First-principles data

| compound | space group | system | expt. | theory | remark | result |
|---|---|---|---|---|---|---|
| CrIr5 | Cmmm | - | - | DFT-PBEsol | - | lowest optical phonon at the zone centre (negative if imaginary) 118.0 cm⁻¹ |
| Ba1 Li1 Sr1 | I4mm | - | - | DFT-HSE06 | - | volume 49.2 Å³ per atom |
| Cd1 Cl2 H2 Mg1 O2 | P3m1 | - | - | DFT-HSE06 | - | lowest optical phonon at the zone centre (negative if imaginary) 26.34 cm⁻¹ |
| Al1 Cl6 Li1 Rb2 | Fm-3m | - | - | CAM-B3LYP | - | calculated smallest direct gap 8.583 eV |
| alpha-V2O5 | Pmmn | - | highest zone-centre phonon = 996 cm⁻¹ (layered V2O5 (PDF 41-1426), powder, operando Raman spectroscopy) | DFT-PBEsol | without LO-TO splitting | highest zone-center phonon 1032 cm⁻¹ |
| Ca2 Ru2 Zn1 | C2/m | - | - | DFT-r2SCAN | - | density of states within about 0.4 eV of the Fermi level 0.418 states/eV per atom; highest zone-centre vibration of the computed cell 278.4 cm⁻¹ |
| Pb1 Ti3 | P63/mmc | - | - | GAM | without LO-TO splitting | highest zone-center phonon 272 cm⁻¹ |
| Bi1 Na2 Te4 Y1 | P2/m | - | - | DFT (LDA) | doubtful: it includes the strain energy of another functional's geometry | formation energy -0.90 eV per atom |
| Cd1 Cl6 Na1 Rb1 Sn1 | R3 | - | - | DD-r²SCANH | - | calculated smallest direct gap 5.008 eV |
| LaO2 | I4/mmm | - | - | MACE-MPA-0 (machine-learned potential) | - | volume 14.0 Å³ per atom |
| Cd2 O4 Sn1 | C2/m | - | - | r²SCAN+D3(BJ)-ATM | - | hole mass (harmonic mean over directions) 1.609 m_e; energy relative to the Pbam structure 90.99 meV/atom |
| Ca2 P2 Sr1 | P-3m1 | - | - | AM05 | without LO-TO splitting | highest zone-center phonon 259 cm⁻¹ |
| Co3 Mo2 Ti3 V3 W1 | Imm2 | - | - | SevenNet-0 (machine-learned potential) | - | formation energy -0.22 eV per atom |
| As2 Ba1 Ca1 | P-6m2 | -2% uniaxial strain along [1-100] | - | DFT-HSE06 | - | lowest optical phonon at the zone centre (negative if imaginary) 100.0 cm⁻¹ |
| Ba2 O6 Ta1 Tl1 | Fm-3m | - | - | DFT-r2SCAN | - | static dielectric constant 41.3 |
| Ni2 Pd1 Ru1 Si8 | P4/mmm | - | - | PET-OMat-S (machine-learned potential) | - | shear modulus (Hill average) 30.04 GPa; Young's modulus (Hill average) 84.39 GPa; elastic constant C11 170.5 GPa; elastic constant C12 133.1 GPa; elastic constant C13 136.2 GPa; elastic constant C33 175.6 GPa |
| Ag2 Sc1 Ti1 | Pmma | on the lattice of ScTiPt2 | - | DFT-HSE06 | - | calculated band gap 0.00 eV |
| CaMnF6 | R-3 | -1.5% uniaxial strain along [0001] | - | optB86b-vdW+U | - | largest spin moment on one atom 2.907 μB |
| Bi4 O4 S1 Te1 | Cmmm | - | - | DFT-PBEsol | - | volume 18.7 Å³ per atom |
| C1 Ge3 Si2 | I-4m2 | +1% biaxial strain in the (001) plane | - | DFT-PBEsol | - | volume 18.1 Å³ per atom |
| Ti2TaNbC4 | P2/m | - | - | vdW-DF2 | - | volume 11.4 Å³ per atom |
| AgInSe2O8 | C2/m | - | - | DFT-r2SCAN | - | volume 14.6 Å³ per atom |
| In2 N7 Sc4 Y1 | R3m | - | - | DFT-PBEsol | - | elastic Debye temperature 652.5 K |
| Zn2SiO4-II | - | at 9 GPa | Zn2SiO4 (R-3) at ambient pressure: volume = 12.42 Å³/atom (diffraction) | MACE-MPA-0 (machine-learned potential) | - | volume 11.1 Å³ per atom |
| Ga3AlP2N2 | Pm | - | - | DFT-r2SCAN | - | electron effective mass 0.21 electron masses |
| Au2Ag2In | C2/m | - | - | DFT-HSE06 | - | formation energy -0.13 eV per atom |
| ZrPdSn | F-43m | +2% biaxial strain in the (111) plane | - | GW (G0W0@PBEsol) | - | calculated smallest direct gap 1.404 eV |
| Si3 Sn1 | P-4m2 | at 0.5 GPa | - | DFT-r2SCAN | without LO-TO splitting | highest zone-center phonon 462 cm⁻¹ |
| Mg1 S1 Se3 Sn3 | R3m | - | - | DFT-PBEsol | - | volume 24.3 Å³ per atom |
| Cu1 In1 Ni1 | Imma | on the lattice of NiAuIn | - | DFT (LDA) | - | calculated band gap 0.00 eV |
| InGaSe2Te | Cm | -0.75% biaxial strain in the (001) plane | - | r²SCAN+D3(BJ) | - | longest distance from Ga to its first shell of neighbours 2.635 Å; strain normal to the (001) plane 0.448 % |
| Fe2 Ge1 Si1 Y1 | I4mm | +0.75% biaxial strain in the (001) plane | - | DFT-r2SCAN | doubtful: it relaxed to a cell whose proportions differ from the given one's by over 8% | volume 16.3 Å³ per atom |